crystal; space group; method; result; expt.
orthorhombic Mn3Pd5; Cmmm; PBEsol; "minority-spin electron-phonon coupling constant λ 0.20; λ_tr (minority spin) 0.21"; -
tetragonal LaPd2Ge2; I4/mmm; r2SCAN; "electron–phonon coupling constant λ 0.67; Σλ_ν/λ for the three lowest phonon branches (ν = 1–3) 51 %; T_c 2.2 K; anisotropic T_c 2.4 K; McMillan T_c 2.4 K; superconducting transition temperature from the Allen–Dynes formula 2.5 K"; electron–phonon coupling constant = 0.45 (polycrystal, by McMillan's formula, McMillan formula from Tc and calorimetric Debye temperature), superconducting temperature = 1.1 K (at the onset of the transition, from the heat capacity, on a polycrystal)
SrYSn6; P4/mmm; PBEsol + SOC; "electron–phonon coupling constant λ 0.71; Σλ_ν/λ for the three lowest phonon branches (ν = 1–3) 22 %; T_c 2.6 K; anisotropic T_c 2.6 K; McMillan T_c 2.8 K; superconducting transition temperature from the Allen–Dynes formula 2.9 K"; -
DyZn2; Imma; r2SCAN; "electron–phonon coupling constant λ 0.49; Σλ_ν/λ for the three lowest phonon branches (ν = 1–3) 31 %; superconducting critical temperature T_c in the absence of 4f moments 0.75 K; T_c (anisotropic gap, no 4f moments) 0.78 K; McMillan T_c neglecting 4f magnetic moments 0.84 K; Allen-Dynes superconducting critical temperature in the absence of 4f moments 0.86 K"; -
SrMg2Pt; Cmcm; PBEsol + SOC; "electron–phonon coupling constant λ 0.25; Σλ_ν/λ for the three lowest phonon branches (ν = 1–3) 27 %; T_c 0.00 K; anisotropic T_c 0.00 K; renormalized Sommerfeld coefficient γ_0(1 + λ_ep) 6.1 mJ/(K² mol of formula units); D(E_F) including both spins 0.52 per eV per atom"; -
LaIrIn5; P4/mmm; r2SCAN; "electron–phonon coupling constant λ 0.29; Σλ_ν/λ for the three lowest phonon branches (ν = 1–3) 24 %; T_c 0.00 K; anisotropic T_c 0.00 K; renormalized Sommerfeld coefficient γ_0(1 + λ_ep) 6.8 mJ/(K² mol of formula units); D(E_F) including both spins 0.32 per eV per atom"; -
cubic Ti6Ni7Al16; Fm-3m; r2SCAN; "electron–phonon coupling constant λ 0.30; Σλ_ν/λ for the three lowest phonon branches (ν = 1–3) 31 %; T_c 0.00 K; anisotropic T_c 0.00 K; renormalized Sommerfeld coefficient γ_0(1 + λ_ep) 26 mJ/(K² mol of formula units); D(E_F) including both spins 0.29 per eV per atom"; -
Ba4Bi3; I-43d; r2SCAN; "electron–phonon coupling constant λ 0.43; Σλ_ν/λ for the three lowest phonon branches (ν = 1–3) 17 %; T_c 0.19 K; anisotropic T_c 0.20 K; McMillan T_c 0.22 K; superconducting transition temperature from the Allen–Dynes formula 0.22 K"; -
CaMgAu5; I-4m2; PBEsol + SOC; "electron–phonon coupling constant λ 0.32; Σλ_ν/λ for the three lowest phonon branches (ν = 1–3) 32 %; T_c 0.00 K; anisotropic T_c 0.00 K; renormalized Sommerfeld coefficient γ_0(1 + λ_ep) 7.7 mJ/(K² mol of formula units); D(E_F) including both spins 0.35 per eV per atom"; -
La5PtSe4; I4/mmm; PBEsol + SOC; "electron–phonon coupling constant λ 0.32; Σλ_ν/λ for the three lowest phonon branches (ν = 1–3) 32 %; T_c 0.00 K; anisotropic T_c 0.00 K; renormalized Sommerfeld coefficient γ_0(1 + λ_ep) 16 mJ/(K² mol of formula units); D(E_F) including both spins 0.53 per eV per atom"; -
tetragonal BaGa4; I4/mmm; r2SCAN; "electron–phonon coupling constant λ 0.42; Σλ_ν/λ for the three lowest phonon branches (ν = 1–3) 27 %; T_c 0.34 K; anisotropic T_c 0.35 K; McMillan T_c 0.41 K; superconducting transition temperature from the Allen–Dynes formula 0.41 K"; -
Mo2N; Pmmn; r2SCAN; "electron–phonon coupling constant λ 0.44; Σλ_ν/λ for the three lowest phonon branches (ν = 1–3) 27 %; T_c 0.92 K; anisotropic T_c 0.87 K; McMillan T_c 1.1 K; superconducting transition temperature from the Allen–Dynes formula 1.1 K"; Mo2N (γ-Mo2N cubic, Fm-3m): superconducting temperature = 5 K (approximate)
NiPt3Si4; P21/m; r2SCAN; "electron–phonon coupling constant λ 0.36; Σλ_ν/λ for the three lowest phonon branches (ν = 1–3) 15 %; T_c 0.12 K; anisotropic T_c 0.16 K; McMillan T_c 0.14 K; superconducting transition temperature from the Allen–Dynes formula 0.14 K"; -
La3Te4; I-43d; r2SCAN; "electron–phonon coupling constant λ 0.90; Σλ_ν/λ for the three lowest phonon branches (ν = 1–3) 11 %; T_c 4.7 K; anisotropic T_c 4.9 K; McMillan T_c 4.8 K; superconducting transition temperature from the Allen–Dynes formula 5.0 K"; superconducting temperature = 5.3 K (Th3P4 type)
tetragonal YRh4Ge6; I-42m; r2SCAN; "electron–phonon coupling constant λ 0.55; Σλ_ν/λ for the three lowest phonon branches (ν = 1–3) 39 %; T_c 1.2 K; anisotropic T_c 1.7 K; McMillan T_c 1.5 K; superconducting transition temperature from the Allen–Dynes formula 1.5 K"; -
tetragonal Zr2Ag; I4/mmm; r2SCAN; "electron–phonon coupling constant λ 0.35; Σλ_ν/λ for the three lowest phonon branches (ν = 1–3) 53 %; T_c 0.00 K; anisotropic T_c 0.00 K; renormalized Sommerfeld coefficient γ_0(1 + λ_ep) 5.0 mJ/(K² mol of formula units); D(E_F) including both spins 0.52 per eV per atom"; -